First-principles data

According to GGA-PBEsol, Y2O2Te in #139 (+1.6% equibiaxial strain in (110)) has a lattice parameter a of 3.905 Å, a cell length c of 12.50 Å, a D_calc of 5.881 g/cc, a mean nearest-neighbour (NN) spacing of 2.467 Å, a shortest O–neighbor distance in the first coordination shell of 2.232 Å and a d_max from O to its first coordination shell of 2.232 Å.

At the r²SCAN level, SnIrHfLi in #216 shows a lattice parameter a of 6.417 Å, a D_calc of 12.48 g/cc and a mean nearest-neighbour (NN) spacing of 2.779 Å.

According to r2SCAN+D3(BJ), TaS2 in R-3m (-1.6% uniaxial strain along [1-100]) has a lattice parameter a of 3.325 Å, a cell length c of 18.17 Å, a D_calc of 6.948 g/cc, a mean nearest-neighbour (NN) spacing of 2.455 Å, a shortest S–neighbor distance in the first coordination shell of 2.455 Å and a d_max from S to its first coordination shell of 2.463 Å. When unstrained TaS2 (trigonal) is measured, the density is 7.16 g/cm³ (powder, x-ray diffraction).

At the r²SCAN level, Al3InP3As in #38 (pressure: 0.5 GPa) shows a lattice parameter a of 3.964 Å, a lattice parameter b of 7.960 Å, a cell length c of 11.22 Å, a D_calc of 3.410 g/cc, a mean nearest-neighbour (NN) spacing of 2.408 Å and a shortest As–neighbor distance in the first coordination shell of 2.408 Å.

At the r²SCAN level, B3 AlSb (+1% equibiaxial strain in (111)) shows a lattice parameter a of 6.215 Å, a D_calc of 4.117 g/cc, a mean nearest-neighbour (NN) spacing of 2.679 Å, a shortest Sb–neighbor distance in the first coordination shell of 2.679 Å, a d_max from Sb to its first coordination shell of 2.695 Å and an out-of-plane strain ε_⊥ for the (111) orientation of -0.505 %. Experiment gives unstrained AlSb (F-43m) a density of 4.3 g/cm³. Experiment gives unstrained AlSb (sphalerite, F-43m) a = 6.136 Å (298 K).

According to r²SCAN, CdPd7 in #225 has a lattice parameter a of 7.891 Å, a D_calc of 11.59 g/cc, a mean nearest-neighbour (NN) spacing of 2.790 Å, a shortest Pd–neighbor distance in the first coordination shell of 2.790 Å and a d_max from Pd to its first coordination shell of 2.790 Å.

At the r2SCAN+rVV10 level, AlBN2 in #8 (-0.75% equibiaxial strain in (001)) shows a lattice parameter a of 5.592 Å, a lattice parameter b of 2.690 Å, a cell length c of 4.822 Å, a D_calc of 3.099 g/cc, a mean nearest-neighbour (NN) spacing of 1.581 Å and a shortest N–neighbor distance in the first coordination shell of 1.496 Å.

At the r²SCAN level, AgCu2PS4 in Pmn21 (-0.8% biaxial strain in the (001) plane) shows a lattice parameter a of 7.572 Å, a lattice parameter b of 6.218 Å, a cell length c of 6.212 Å, a D_calc of 4.476 g/cc, a mean nearest-neighbour (NN) spacing of 2.178 Å and a shortest P–neighbor distance in the first coordination shell of 2.074 Å. In the lab, AgCu2PS4 (Pmn21) shows a = 7.632, b = 6.292, c = 6.176 Å (single crystal, 293 K, single-crystal X-ray diffraction, on the paper's own axes).

At the HSE level, Al3GaSb3As in #25 shows a lattice parameter a of 4.280 Å, a lattice parameter b of 8.562 Å, a cell length c of 6.029 Å, a D_calc of 4.442 g/cc, a mean nearest-neighbour (NN) spacing of 2.572 Å and a shortest As–neighbor distance in the first coordination shell of 2.482 Å.

At the r²SCAN level, Mo2ZrO8 in #31 (+2% axial strain in the [010] direction) shows a lattice parameter a of 5.873 Å, a lattice parameter b of 7.487 Å, a cell length c of 9.159 Å, a D_calc of 3.390 g/cc, a mean nearest-neighbour (NN) spacing of 1.782 Å and a shortest Zr–neighbor distance in the first coordination shell of 2.050 Å. As measured, Mo2ZrO8 (Pmn21) has a = 5.88, b = 7.316, c = 9.139 Å (diffraction, on the paper's own axes). As measured, unstrained Mo2ZrO8 (phase not stated) has a density of 3.9 g/cm³.

According to r²SCAN, In4NAs2P in #160 has a lattice parameter a of 4.090 Å, a cell length c of 40.38 Å, a D_calc of 5.570 g/cc and a mean nearest-neighbour (NN) spacing of 2.438 Å.

At the GGA-PBEsol level, B2 RuSc shows a lattice parameter a of 3.167 Å, a D_calc of 7.634 g/cc, a mean nearest-neighbour (NN) spacing of 2.743 Å and an avg. distance from Ru to its 8 NNs of 2.743 Å. Experimentally, it has a = 3.203 Å (CsCl type) and a density of 7.4 g/cm³ (B2).

At the HSE level, CdZn3Se2Te2 in Pm shows a lattice parameter a of 7.384 Å, a lattice parameter b of 4.266 Å, a cell length c of 7.411 Å, a D_calc of 5.450 g/cc, a mean nearest-neighbour (NN) spacing of 2.538 Å and a ∠(a, c) of the conventional cell of 109.6 °.

At the r²SCAN level, Sn2Pd3S2 in #166 shows a lattice parameter a of 5.938 Å, a cell length c of 13.38 Å, a D_calc of 7.569 g/cc and a mean nearest-neighbour (NN) spacing of 2.487 Å.

At the r²SCAN level, Ga2InY3La3Ge3 in #5 (+3% equibiaxial strain in (001)) shows a lattice parameter a of 9.697 Å, a lattice parameter b of 11.63 Å, a cell length c of 6.054 Å, a D_calc of 5.832 g/cc, a mean nearest-neighbour (NN) spacing of 2.913 Å and a shortest Ge–neighbor distance in the first coordination shell of 2.693 Å.

At the r²SCAN level, SnGe in #186 (-0.5% axial strain in the [0001] direction) shows a lattice parameter a of 4.321 Å, a cell length c of 7.083 Å, a D_calc of 5.550 g/cc, a mean nearest-neighbour (NN) spacing of 2.647 Å, a shortest Ge–neighbor distance in the first coordination shell of 2.647 Å and a d_max from Ge to its first coordination shell of 2.655 Å.

At the r²SCAN level, CuIn2AsSe2 in I-4m2 (-3% biaxial strain in the (001) plane) shows a lattice parameter a of 4.085 Å, a cell length c of 18.17 Å, a D_calc of 5.761 g/cc, a mean nearest-neighbour (NN) spacing of 2.510 Å, a shortest In–neighbor distance in the first coordination shell of 2.600 Å and a d_max from In to its first coordination shell of 2.618 Å.

According to r²SCAN, PdCoY2C in #123 has a lattice parameter a of 4.967 Å, a cell length c of 3.568 Å, a D_calc of 6.699 g/cc and a mean nearest-neighbour (NN) spacing of 2.319 Å.

At the r²SCAN level, Ta4W in R-3m (-4.5% uniaxial strain along [11-20]) shows a lattice parameter a of 4.652 Å, a cell length c of 14.40 Å, a D_calc of 17.36 g/cc, a mean nearest-neighbour (NN) spacing of 2.740 Å, a shortest Ta–neighbor distance in the first coordination shell of 2.725 Å and a d_max from Ta to its first coordination shell of 3.326 Å.

At the r2SCAN+D3(BJ) level, WTaSe3S in #6 shows a lattice parameter a of 5.802 Å, a lattice parameter b of 3.347 Å, a cell length c of 6.607 Å, a D_calc of 8.565 g/cc, a mean nearest-neighbour (NN) spacing of 2.489 Å and an avg. distance from S to its 3 NNs of 2.427 Å.

At the r²SCAN level, HfTaMo2 in Fm-3m shows a lattice parameter a of 6.517 Å, a D_calc of 13.23 g/cc and a mean nearest-neighbour (NN) spacing of 2.822 Å.

According to r²SCAN, NbLiO2 in #194 (+1.6% equibiaxial strain in (11-20)) has a lattice parameter a of 2.934 Å, a cell length c of 10.58 Å, a D_calc of 5.612 g/cc, a mean nearest-neighbour (NN) spacing of 2.128 Å, a shortest Nb–neighbor distance in the first coordination shell of 2.138 Å and a d_max from Nb to its first coordination shell of 2.158 Å. Measurements on unstrained NbLiO2 (P63/mmc) find a = 2.9, c = 10.46 Å (experimental value quoted from earlier work).

At the r²SCAN level, AlGa2BAs4 in #160 shows a lattice parameter a of 3.865 Å, a cell length c of 38.11 Å, a D_calc of 4.819 g/cc and a mean nearest-neighbour (NN) spacing of 2.308 Å.

At the HSE level, TiCs2Se3 in #63 (+1% equibiaxial strain in (010)) shows a lattice parameter a of 13.26 Å, a lattice parameter b of 9.393 Å, a cell length c of 6.939 Å, a D_calc of 4.232 g/cc, a mean nearest-neighbour (NN) spacing of 2.837 Å and a shortest Se–neighbor distance in the first coordination shell of 2.341 Å.

According to r2SCAN+D3(BJ), P2S in #12 (remark: doubtful: two programs disagree under rVV10) has a lattice parameter a of 10.81 Å and a cell length c of 8.833 Å.

According to GGA-PBEsol, B4P2AsSb in #160 (pressure: 12 GPa) has a lattice parameter a of 3.288 Å, a cell length c of 32.38 Å, a D_calc of 4.960 g/cc, a mean nearest-neighbour (NN) spacing of 1.963 Å, a shortest Sb–neighbor distance in the first coordination shell of 2.100 Å and a d_max from Sb to its first coordination shell of 2.200 Å.

According to r2SCAN+D3(BJ), SnTiS2Se2 in #6 (pressure: 2 GPa) has a lattice parameter a of 5.742 Å, a lattice parameter b of 3.566 Å, a cell length c of 6.353 Å, a D_calc of 4.960 g/cc, a mean nearest-neighbour (NN) spacing of 2.502 Å and a shortest Sn–neighbor distance in the first coordination shell of 2.553 Å.

At the r²SCAN level, InSc2N3 in #71 (pressure: 5 GPa) shows a lattice parameter a of 3.213 Å, a lattice parameter b of 4.531 Å, a cell length c of 9.567 Å, a D_calc of 5.883 g/cc, a mean nearest-neighbour (NN) spacing of 2.227 Å and a shortest Sc–neighbor distance in the first coordination shell of 2.208 Å.

At the r²SCAN level, AlCoMnTa in #216 shows a lattice parameter a of 5.900 Å, a D_calc of 10.41 g/cc, a mean nearest-neighbour (NN) spacing of 2.555 Å, a shortest Co–neighbor distance in the first coordination shell of 2.555 Å and a d_max from Co to its first coordination shell of 2.555 Å.

According to r²SCAN, zinc-blende CdS (+1.6% axial strain in the [111] direction) has a lattice parameter a of 5.890 Å, a D_calc of 4.698 g/cc, a mean nearest-neighbour (NN) spacing of 2.549 Å, a shortest S–neighbor distance in the first coordination shell of 2.549 Å, a d_max from S to its first coordination shell of 2.555 Å and a mean transverse strain ε_trans of -0.497 %. When unstrained CdS (cubic, F-43m) is measured, the density is 4.82 g/cm³. When unstrained CdS (zincblende, F-43m) is measured, a = 5.81 Å (298 K).

At the HSE06+D3 level, LaBrI2 in #63 shows a lattice parameter a of 4.344 Å, a lattice parameter b of 14.16 Å, a cell length c of 9.941 Å, a D_calc of 5.135 g/cc, a mean nearest-neighbour (NN) spacing of 3.125 Å and a shortest I–neighbor distance in the first coordination shell of 3.299 Å.

At the r²SCAN level, Hf3TiRh2 in P4mm (-2.25% biaxial strain in the (001) plane) shows a lattice parameter a of 3.125 Å, a cell length c of 10.73 Å, a D_calc of 12.51 g/cc, a mean nearest-neighbour (NN) spacing of 2.764 Å, a shortest Ti–neighbor distance in the first coordination shell of 2.688 Å and a d_max from Ti to its first coordination shell of 3.600 Å.